Simulation summary

* trigonal selenium, under 1 GPa pressure: DFT (LDA) (remark: doubtful: the gap is so narrow that the bands may be crossed or inverted) calculated band gap 0.12 eV; vs expt.: Se (gray, helical chains, P3121) at ambient pressure: band gap = 1.84 eV
* HfSeS [P-3m1, trigonal], +3% (0001) biaxial strain: PBEsol0 calculated band gap 1.92 eV
* YSc2AlN4 [I-4m2, tetragonal]: DFT (PBEsol) calculated band gap 0.30 eV
* niobium dioxide (NbO2) [I41/a, tetragonal]: DFT (PBEsol) (remark: doubtful: the gap is so narrow that the bands may be crossed or inverted) calculated band gap 0.14 eV; vs expt.: NbO2 (distorted rutile (low-temperature tetragonal), I41/a): band gap = 0.57 eV (film, 20 nm, FTIR reflectance and transmittance)
* CdZnSSe [P3m1]: DFT (PBEsol) calculated band gap 0.57 eV; vs expt.: Cd0.5Zn0.5S0.5Se0.5 (wurtzite, P63mc): band gap = 2.43 eV (film, 300 K, optical transmission)
* HgZnSe2 [P3m1], on the lattice of HgZnS2: r²SCANh calculated band gap 1.21 eV
* Cs4HfSnCl12 [R-3m]: DFT (LDA) calculated band gap 2.41 eV
* hexagonal indium(III) nitride: B3LYP calculated band gap 1.10 eV; vs expt.: band gap = 0.7 eV (wurtzite, 298 K, approximate)
* MoS2, sheet: DFT (r2SCAN) calculated band gap 1.67 eV
* Mo4S7Se [P3m1, trigonal], under 4 GPa pressure: HSE06@PBE calculated band gap 0.85 eV
* lutetium tantalate (LuTaO4) [P-4m2, tetragonal], under 5 GPa pressure: DFT (PBEsol) calculated band gap 1.98 eV
* Li4ZrS3O [Cmc21, orthorhombic], uniaxially strained by -0.8% along [100]: HSE06@PBE calculated band gap 3.85 eV
* SrTaP2Cl [Ima2, orthorhombic], under biaxial strain of +3.6% in the (001) plane, other dimensions fixed: DFT (PBEsol) calculated band gap 0.00 eV
* MgZnGe2O6 [R3, rhombohedral], uniaxially strained by +0.8% along [0001]: HSE06@PBE calculated band gap 4.79 eV
* PdCoSi2 [Pmn21, orthorhombic]: DFT (r2SCAN) calculated band gap 0.00 eV
* Nb2O5 [Pmmn]: DFT (PBEsol) calculated band gap 2.14 eV; vs expt.: Nb2O5 (phase not stated): band gap = 3.41 eV
* rhombohedral Sb [R-3m], -0.75% uniaxial strain along [0001]: DFT (PBE) calculated band gap 0.00 eV; vs expt.: unstrained Sb (amorphous): band gap = 0.1 eV
* Al2SbPO8 [P222], on the lattice of Al2BiPO8: PBE+D3(BJ) calculated band gap 2.56 eV
* SnSiO4 [Cmmm]: GW (G₀W₀@PBE) calculated band gap 4.14 eV
* Ruddlesden-Popper Ba2SnO4 [I4/mmm], +3% biaxial strain in the (110) plane, other dimensions held: DFT (LDA) calculated band gap 2.30 eV
* Mg2GeSiP4 [I-4, tetragonal], under 10 GPa pressure: PBE0@PBE calculated band gap 1.47 eV
* K2TaNbO6 [R3m, rhombohedral], -1.5% (0001) biaxial strain: rev-vdW-DF2 calculated band gap 1.86 eV; vs expt.: unstrained KTa0.5Nb0.5O3 (alloy): band gap = 3.6 eV
* MgPb2O3, sheet: PBE0@PBE calculated band gap 4.43 eV
* Mo2SSe3 [P-3m1, trigonal], under biaxial strain of +1.5% in the (0001) plane, other dimensions fixed: PBE+D3(BJ) calculated band gap 0.44 eV
* chalcostibite-type copper antimony diselenide, under biaxial strain of +3% in the (001) plane, other dimensions fixed: DFT (PBEsol) calculated band gap 0.36 eV; vs expt.: unstrained CuSbSe2 (Pnma): band gap = 1.04 eV (powder, diffuse reflectance)
* Mn4Co4CN [P4/mmm], at 1.5 GPa: HSE03 calculated band gap 0.00 eV
* fluorite silicon dioxide: HSE06@PBE calculated band gap 3.30 eV; vs expt.: SiO2 (α-quartz, P3121): band gap = 8.9 eV
* RuNiAl2 [Cmmm, orthorhombic]: vdW-DF-cx calculated band gap 0.00 eV
* silver chromium diselenide (AgCrSe2) [R3m, rhombohedral]: PBE+rVV10L+U calculated band gap 0.20 eV; vs expt.: band gap = 0.5 eV (ordered layered phase, single crystal, optical conductivity from reflectivity)
* zirconium germanate (ZrGeO4) [P-4m2, tetragonal]: DFT (PBEsol) calculated band gap 1.05 eV
* CdSiCS [P3m1, trigonal]: RPBE calculated band gap 0.64 eV
* Mg4PbSiO8 [F-43m, cubic], +2% (111) biaxial strain: HSE06@PBE calculated band gap 3.18 eV